First-principles data

## orthorhombic Ta₂NiTeSe₄ (No. 63)
r2SCAN+rVV10 results
formation energy from the elements: -0.74 eV per atom

## triclinic KNa₃SiO₄ (No. 2)
HSE06 results
theoretical band gap: 5.13 eV

## triclinic In₁₄AlSb₃As₁₂ (No. 1)
HSE06 results
net magnetization: 0.00 Bohr magnetons per atom

## cubic Hf₂₀Nb₆N₂₇ (No. 225), neutral vacancy on the nitrogen sublattice
r2SCAN results
change in total cell magnetization due to one vacancy: 0.00 μB

## hexagonal Li₂CaOS (No. 194)
r2SCAN+rVV10 results
volume per atom: 15.4 A^3/atom

## triclinic Li₇TaO₆ (No. 2)
r2SCAN+rVV10 results
net magnetization: 0.00 Bohr magnetons per atom

## (112̄1)-oriented hexagonal DyPdIn surface (No. 189)
RPBE results
adsorption energy of atomic carbon at the GGA-RPBE level: 3.03 eV

## orthorhombic Ba₂Ni₂GaP (No. 36)
r2SCAN results
modulus of rigidity: 22 GPa
Young's modulus of elasticity: 60 GPa

## monoclinic FeSbS (No. 14)
rev-vdW-DF2 results
volume per atom: 16.5 A^3/atom
experiment: volume = 16.63 Å³/atom (diffraction)

## tetragonal SiTe₂ (No. 142)
r2SCAN+rVV10 results
formation energy from the elements: -0.07 eV per atom

## ZnMo3F20 (P-1), (021) surface
HSE06, as a correction to r2SCAN+U+rVV10 results
remark: about 0.8 eV more on a face of like energy
HSE06-calculated ionization energy (IE): 10.64 eV
E_vac − E_CBM (HSE06, most stable face): 6.81 eV

## triclinic CaMn₂(P₂O₇)₂ (No. 1), neutral vacancy on the manganese sublattice, in the manganese-rich limit
r2SCAN+U results
ΔEf: 9.23 eV

## (011)-oriented orthorhombic SrLaAlTiO₆ surface (No. 47)
r2SCAN results
specific surface energy: 1.38 J/m2

## trigonal LaTaNi₂Si₂ (No. 164)
r2SCAN results
net magnetization: 0.00 Bohr magnetons per atom

## tetragonal SbBO₄ (No. 141)
r2SCAN results
volume per atom: 9.0 A^3/atom

## cubic Cd₃ZnSe₄ (No. 215)
r2SCAN+rVV10 results
density ρ: 5.57 g/cm³
energy above the convex hull of competing phases: 9 meV atom⁻¹
cohesion energy: 2.80 eV per atom

## tetragonal Ba₃₉TcBi₁₆O₁₆ (No. 139)
r2SCAN+rVV10 results
volume per atom: 33.5 A^3/atom

## CrNiP2 (P63/mmc)
r2SCAN results
volume per atom: 12.5 A^3/atom

## monoclinic Y₂O₃ (No. 12)
HSE06 results
theoretical band gap: 5.61 eV
experiment: Y2O3 (cubic, Ia-3): band gap = 5.6 eV

## rhombohedral TiPt₆Sb (No. 166), non-spin-polarized
r2SCAN results
volume per atom: 15.9 A^3/atom

## GdY2Sc2ZrO12 (Cm)
r2SCAN results
remark: the magnetic order is undecided
maximum magnetic moment on an individual atom: 6.85 μB
saturation magnetic polarisation Js: 0.37 T
energy advantage of parallel spin alignment over the best alternative arrangement: -1 meV per magnetic atom

## tetragonal BeCdSi₂As₄ (No. 82)
r2SCAN+rVV10 results
volume per atom: 21.2 A^3/atom

## tetragonal Ta₃Au₄ (No. 139)
r2SCAN results
formation energy from the elements: -0.11 eV per atom

## triclinic Fe₁₁Cr(CO₃)₁₂ (No. 2)
r2SCAN+U results
density ρ: 3.90 g/cm³
energy above the convex hull of competing phases: 13 meV atom⁻¹

## SrLaAlO4 (Cmcm)
r2SCAN results
ion-clamped dielectric constant (r²SCAN): 4.03
experiment: SrLaAlO4 (tetragonal, I4/mmm): electronic permittivity = 4.2 (along c, infrared reflectance)

## Pd12Cu3Sn4 (P63/m)
r2SCAN results
net magnetization: 0.00 Bohr magnetons per atom

## Sc15Zr21B4C36 (Cm)
r2SCAN results
modulus of rigidity: 84 GPa
Young's modulus of elasticity: 219 GPa

## (11̄0)-oriented triclinic W₄Te₁₁SeO₄₈ surface (No. 2)
r2SCAN results
specific surface energy: 1.11 J/m2

## orthorhombic KTcN₂ (No. 64)
r2SCAN+rVV10 results
volume per atom: 17.8 A^3/atom

## Sr16Bi7PdPtSc7O48 (P1)
r2SCAN results
compression modulus: 143 GPa

## monoclinic Sc₄Zr₁₁GeS₃₀ (No. 12)
r2SCAN results
volume per atom: 23.3 A^3/atom

## AgInHfS4 (Imma), (011) surface, slab: large
the study of adsorption in HSE06 (starting from r2SCAN+rVV10's structures) results
CO adsorption energy (HSE06): -1.10 eV